Benchmark for ScSn2 (I41/amd)

Lattice constant c
- calculated, DFT (PBE): 31.2 Å
- measured: 31.039 Å (293 K)

Lattice constant a
- calculated, DFT (PBE): 4.279 Å
- measured: 4.233 Å (293 K)